Formula  Space group  System  Functional  Remark  Result  measured
tetragonal TeYZr  I4/mmm  (0 0 1) face  r2SCAN+rVV10  -  surface energy γ 1.23 J/m2  -
triclinic AsBO<sub>12</sub>Si<sub>4</sub>  P1  neutral vacant oxygen site (VO), O-rich  DFT (r2SCAN)  -  defect formation energy 1.41 eV  -
ThAu2  P6/mmm  (0001) surface  DFT (r2SCAN)  -  workfunction 3.93 eV  -
Ni₂PrSb₂  P4/nmm  -  DFT (r2SCAN)  -  density 8.36 g/cm³; signed distance to the hull of all other phases (positive above) -6 meV per atom; density of states at the Fermi level 0.40 per eV per atom  -
cubic BaH<sub>3</sub>Li  Pm-3m  -  DFT (r2SCAN)  -  hydrogenic donor binding energy 36.59 meV; hydrogenic donor radius 14.2 Å; total (electronic + ionic) dielectric constant ε<sub>0</sub> for screening of a point charge 13.8  -
TiC on a 1.8 nm/0.7 nm HfO<sub>2</sub>/SiO<sub>2</sub> gate dielectric (3 O-plane N, 4 contact-plane Hf)  -  -  Ours   (r2SCAN)  -  Vth -0.659 V; log₁₀ of the gate dielectric leakage 0.203 A/cm²; number of channel carriers per unit area 22.7 10¹²/cm²; metal gate EWF 3.55 eV  -
orthorhombic InS  -  hydrogen at an interstitial site (H<sub>i</sub>)  r2SCAN+rVV10, against HSE06's band edges  -  donor energy level below the bottom of the conduction band 0.31 eV; H<sub>i</sub> acceptor level above the VBM 1.49 eV; ionisation energy of the defect's deepest level with respect to the closer band edge 0.31 eV  -
Ba2La2CuGa3  Pmm2  -  r2SCAN+rVV10  -  total magnetic moment per atom 0.00 μB/atom  -
orthorhombic Ge<sub>2</sub>ScY  Pmmn  (0 0 1) face  DFT (r2SCAN)  -  surface energy γ 1.01 J/m2  -
TiO2  P4/nmm  -  r2SCAN+D4  -  V/N 10.5 Å3/atom  TiO2 (P42/mnm): volume = 10.39 Å³/atom (300 K, diffraction)
crystal of ZnTe grown at anion share 0.3 and a temperature of 600 °C, with arsenic doping of 10^16.9 per cm³  -  -  VASP (PBEsol with hybrid band edges)  in holes, at the solubility limit  common logarithm of the doping limit per cubic centimetre 18.29  -
monoclinic O<sub>3</sub>SbTl<sub>3</sub>  P2<sub>1</sub>/c  -  hybrid DFT (HSE06)  -  theoretical energy band gap 2.40 eV  -
AlN with 50% GaN, doped with 10^15 cm⁻³ Mg, grown at 1400 °C with anion share 1  -  -  VASP (PBEsol)  -  acceptor energy level 0.235 eV  -
crystal of CuI grown at anion share 0.6 and a temperature of 350 °C, with sulfur doping of 10^15 per cm³  -  -  VASP (PBEsol with hybrid band edges)  -  decimal logarithm of the hole number density per cubic centimetre 18.92; log10 of the compensating charge density in cm⁻³ 18.26; log10 of the solubility limit in cm⁻³ 17.90; supersaturation Δμ -0.184 eV  -
hexagonal AuS<sub>2</sub>Sc  P6<sub>3</sub>/mmc  -  r2SCAN+rVV10  -  V/N 22.4 Å3/atom  -
tetragonal GeSbTi  P4/nmm  (0 0 1) face  DFT (r2SCAN)  -  workfunction 4.72 eV  -
monoclinic AuFO  C2/c  (1 0 0) face  HSE06, with the vacuum from r2SCAN+rVV10  -  HSE06 E<sub>vac</sub> − E<sub>VBM</sub> at the most stable surface 9.61 eV; electron affinity (EA) from the HSE06 hybrid functional 7.01 eV  -
Li2SiO3  Cmc21  (100) surface  DFT (r2SCAN)  -  ionization energy 6.17 eV  -
Sc4C2PI  R-3m  -  DFT (r2SCAN)  -  total magnetic moment per atom 0.00 μB/atom  -
tetragonal O<sub>4</sub>RhSb  I4<sub>1</sub>md  (1 0 0) face  r2SCAN+rVV10  -  workfunction 6.30 eV  -
NbOBr2  C2  -  r2SCAN+rVV10  -  V/N 22.8 Å3/atom  -
4H-I<sub>2</sub>Pb  -  (10-10) face  r2SCAN+rVV10  -  surface energy γ 0.26 J/m2  -
monoclinic K<sub>2</sub>O<sub>3</sub>Zn<sub>2</sub>  P2<sub>1</sub>/c  neutral vacant oxygen site (VO)  DFT (r2SCAN)  -  neutral vacancy formation energy E<sub>f</sub> for the highest-electronegativity element 4.56 eV; total magnetic moment difference (cell with one vacancy minus perfect cell) 0.00 Bohr magnetons  -
trigonal ScSe<sub>2</sub>Tl  P-3m1  -  r2SCAN+rVV10  -  formation energy from the elements -1.43 eV/atom  -